Calculated properties

HSE06@PBE predicts that the (100) surface of Ga5P4Sb (Imm2) (6.0 Å film) has an ionization energy of 5.62 eV. PBEsol gives the (001) surface plane of Cu₅Mn (P2/m) (19.0 Å film) a density of states N(E) averaged over approximately EF ± 0.2 eV of 0.441 states/eV per atom, a spin polarization near EF of -31.18 % and a largest atomic spin magnetic moment of 3.567 μB. PBE gives Ta on the Zr site in t-zirconium oxide (12.5% Ta) a unit-cell edge length a of 3.621 Å, a c-axis length of 5.246 Å, a ⟨dNN⟩ (dopant site, 4-fold coordination) of 2.000 Å and a ΔV/V (per-atom volumes) of -0.724 %. PBE predicts that a neutral vacant Zr site (site 1 of 2) in ordered Hf₀.₂₅Zr₀.₅Ti₀.₂₅O₂ (Pm) (24-atom cell) has an average outward relaxation of the first-neighbor shell around the defect of 0.147 Å and a maximum host-atom displacement of 0.364 Å. PET-OMAD-S (machine-learned potential) gives the (110) surface plane of zinc-blende indium monoantimonide (11.7 Å film) a surface energy γ of 0.42 J/m². PBEsol gives N on the C site (site 3 of 5) in Si₆C₅Ge (P1) (1 in 10) (remark: doubtful: it includes the strain energy of another functional's geometry) a substitutional energy of -0.58 eV. PBEsol gives the (112̄0) surface plane of W₂CSi (P6̄m2) (7.4 Å film) a WF of 4.51 eV. PBEsol predicts that InGaAl2Sb4 (Cm) has an aggregate compressional wave velocity VP of 4.173 km s⁻¹, a polycrystalline transverse sound velocity of 2.330 km s⁻¹ and a Debye temperature from elastic wave velocities of 247.6 K. PBEsol gives the (100) surface of Ta3WN4 (Imm2) (7.3 Å film) a surface energy γ of 3.03 J/m². MACE-MPA-0 (machine-learned potential) predicts that the (112̄0) surface plane of Cu₂AgCo (P6̄m2) (3.9 Å film) has a surface energy γ of 1.26 J/m². rigid-ion Morse (force field) gives the (110) surface plane of zircon (ZrSiO₄) (9.4 Å film) a surface energy γ of 2.27 J/m². In the lab, KLuS2 (R-3m) shows an optical gap of 4.03 eV (at room temperature, by photoluminescence excitation, on Eu-doped single-crystalline platelets). PBEsol gives Hf on the Lu site in potassium lutetium sulfide (KLuS₂) (C2/m) (under -1.5% of biaxial strain in the (10-10) plane, 11.1% Hf) a calculated widest DOS gap near the Fermi level EF of 1.877 eV and a calculated HOMO-LUMO gap of 0.000 eV. LDA predicts that a neutral Ag vacancy in Cs2RbAgF6 (Fm-3m) (40-atom cell) (remark: doubtful: the average over energy may be far from the value at the Fermi level itself, and can even change the other way) has a density of states N(E) averaged over approximately EF ± 0.4 eV of 0.581 states/eV per atom. HSE06 predicts that a 2D slab of ordered TiSe₁.₅S₀.₅ (remark: doubtful: it includes the strain energy of another functional's geometry) has a mixing enthalpy ΔH_mix with respect to TiS₂ and TiSe₂ in the same 2D structure of -0.091 meV per atom. PBE gives Ge substituting for N in wurtzite InN (P63mc) (1 in 18) a substitutional energy of 2.63 eV. PET-OMAD-S+D3(BJ) (machine-learned potential) gives As substituting for Se in HfSe2 (P-3m1) (under -0.75% of biaxial strain in the (0001) plane, 1 in 18) a substitutional energy of 1.87 eV. MS2 predicts that the (110) surface plane of ordered GaP₀.₅Sb₀.₅ (Pmn2₁) (10.7 Å film) (remark: doubtful: it includes the strain energy of another functional's geometry) has a surface energy γ of 0.50 J/m². revPBE+D3(BJ) predicts that ordered Sn₀.₅Ge₀.₅O₂ (F222) has an E_mix (ref. SnO₂ and GeO₂, both I41/amd) of 48.90 meV per atom. PBEsol gives TiSn3S4TeSe3 (Cm) an E_form of -0.52 eV per atom. Experiment gives AlN (P63mc) a volume of 10.43 Å³/atom (diffraction). MACE-MPA-0 (machine-learned potential) predicts that rock-salt aluminium nitride has a V/N of 8.3 Å3/atom. PBEsol gives BiGaRu₂ (P2₁) a minimum atomic pair distance r_min of 2.522 Å. MACE-MPA-0 (machine-learned potential) gives InAlSc₄N₆ (Cm) an E_form of -1.41 eV per atom. PBE predicts that the (112̄0) surface plane of ordered Mg₀.₂₅Cd₀.₂₅Zn₀.₅S (P3m1) (7.9 Å film) has an electron affinity χ of 3.77 eV. LDA gives P on the C site (next to 1 Si and 3 Ti) in TiSiC₂ (P3m1) (under -1.5% of biaxial strain in the (0001) plane (on the ordered crystal's own axes), 1 in 16) (remark: doubtful) a net spin magnetic moment per cell of 0.349 μB and a largest atomic spin magnetic moment of 0.061 μB.